Within r2SCAN+rVV10, Ga1 Li1 Te2 [P3m1] (on the lattice of LiAlTe2) is found to have an electronic DOS in a window of about ±0.2 eV centered on the Fermi energy of 0.133 states/eV per atom. Within DFT (LDA), CsGaGeBrCl5 [P1] is found to have a formation energy per atom of -1.37 eV/atom. CsAgPo [P4/nmm] (+3% biaxial strain in the (001) plane) was studied in DFT-HSE06, where its minimum optical phonon frequency ω$_{min}$ at the Γ point (imaginary modes negative) equals 26.03 cm^-1. ordered Si$_{0.25}$Ge$_{0.75}$O$_2$ [P1] was studied in DFT-r2SCAN, where its theoretical density equals 3.268 g/cm3, its mean nearest-neighbour distance equals 1.688 angstrom, its lattice constant a equals 5.046 angstrom, its lattice parameter b equals 5.082 angstrom, its unit-cell parameter c equals 8.484 angstrom and its average nearest-neighbor distance around Ge (CN = 4) equals 1.740 angstrom. As2 B3 N1 [Cmc2$_1$] was studied in GFN1-xTB (tight binding), where its directional harmonic mean hole mass ⟨1/m$_h$*⟩⁻¹ equals 0.550 mₑ, its Hill shear modulus equals 175.7 GPa, its modulus of elasticity (Hill average) equals 410.3 GPa, its max. Γ phonon freq. (computed cell) equals 872.2 cm^-1, its ΔE$_{mix}$ vs. P63mc BN and P63mc BAs equals 276.8 meV atom⁻¹ and its isotropic Poisson ratio (VRH) equals 0.167. Within DFT-PBEsol, Ga2 Te5 [I4/m] (+1.2% shear strain between [001] and [110]) is found to have an E(ε) − E(0) of 0.238 meV atom⁻¹ and a σ$_{shear}$ of 0.210 GPa. YSc2S3 [P-3m1] was studied in MS1, where its electronic DOS in a window of about ±0.2 eV centered on the Fermi energy equals 0.491 states/eV per atom. Within DFT-HSE06, Cd4 Hg2 S3 Se3 [P3m1] (remark: without LO-TO splitting) is found to have a top zone-centre optical mode of 288 cm^-1. Ru1 Ti1 [P4/mmm] was studied in TPSS, where its V/N equals 14.4 Å³ per atom. Measurements on Ru1 Ti1 (Pm-3m) find a volume of 14.47 Å³/atom (diffraction). Ni2 Si2 Yb1 [I4/mmm] (-1.5% biaxial strain in the (100) plane) was studied in DFT-PBEsol (remark: without LO-TO splitting), where its top zone-centre optical mode equals 419 cm^-1. Within BEEF-vdW, LaPtNAs [P4/nmm] is found to have a calculated energy band gap of 0.00 eV. Within DFT-PBEsol, Cr1 Ir6 Ti1 [P4/mmm] is found to have a bulk modulus K of 339 GPa. Within r2SCAN+D4, Al2 As3 In2 P1 [Pmm2] is found to have a formation energy per atom of -0.49 eV/atom. KS8 [I-4m2] was studied in MACE-MPA-0 (machine-learned potential), where its formation energy per atom equals -0.19 eV/atom. Within r2SCAN+D3(BJ)-ATM, Cu1 Rh2 W1 [Pmmm] is found to have a V/N of 13.6 Å³ per atom. Within DFT-r2SCAN, Hf2 N2 Se1 [P$\bar{3}$m1] is found to have a calculated energy band gap of 0.94 eV.